HgB2O3F2 (space group P31m) by r2SCAN+rVV10 -> heat of formation -2.24 eV per atom
tetragonal CeOs$_{2}$B$_{2}$C(112) surface (space group I4/mmm, No. 139) by DFT (r2SCAN) -> surface energy σ 1.66 J/m^2
Mn2Be3Si (space group P63/mmc) by DFT (r2SCAN) -> maximum local magnetic moment 2.32 μB, μ_0M_s 0.86 T, absolute value of the spin polarization at E$_{F}$ 23 %, energy by which FM order is favored over the best competing order 48 meV per magnetic atom
monoclinic BNI (space group P2$_{1}$/c, No. 14) by rev-vdW-DF2 -> atomic volume 19.7 Å^3/atom
orthorhombic CsOH (cesium hydroxide) (space group Cmc2$_{1}$, No. 36) by DFT (PBE) -> magnetic moment 0.00 μ_B/atom
rhombohedral Sc$_{2}$TiNi$_{9}$ (space group R$\bar{3}$m, No. 166) by DFT (PBE) -> atomic volume 13.0 Å^3/atom
Cu2MnAl-type Ti$_{2}$MnAl by DFT (r2SCAN) -> D$_{calc}$ 5.07 g/cm^3, cohesive energy 4.30 eV per atom, total density of states (TDOS) at E$_{F}$ 0.17 per eV per atom
hexagonal BeTi$_{2}$O$_{3}$ (space group P$\bar{6}$2m, No. 189) by r2SCAN+U -> bulk modulus B 164 GPa
Cu2FeSnS4 (space group I-42m) by DFT (r2SCAN) -> atomic volume 19.7 Å^3/atom [lab value: volume = 19.91 Å³/atom (diffraction)]
orthorhombic MnHfF$_{6}$ (space group Pmn2$_{1}$, No. 31) by r2SCAN+U -> magnetic moment 0.00 μ_B/atom
tetragonal ScNi$_{2}$Si$_{2}$ (space group I4/mmm, No. 139) by DFT (PBE) -> heat of formation -0.80 eV per atom
hexagonal Lu$_{3}$NS$_{3}$ (space group P6$_{3}$/m, No. 176) by DFT (r2SCAN) -> magnetic moment 0.00 μ_B/atom
hexagonal YPdH$_{3}$ (space group P$\bar{6}$m2, No. 187) by DFT (r2SCAN) -> D$_{calc}$ 5.62 g/cm^3, energy relative to the most stable decomposition products 123 meV/atom, cohesive energy 3.56 eV per atom
orthorhombic Cs$_{10}$Cu$_{9}$Br$_{6}$Cl$_{14}$ (space group Imm2, No. 44) by DFT (r2SCAN) -> heat of formation -1.41 eV per atom
Mn2(CO3)F2 (space group C2) by DFT (r2SCAN) -> heat of formation -2.08 eV per atom
hexagonal BaP$_{2}$N$_{4}$ (space group P6$_{3}$22, No. 182) by DFT (r2SCAN) -> G-modulus 87.1 GPa, Young modulus 221 GPa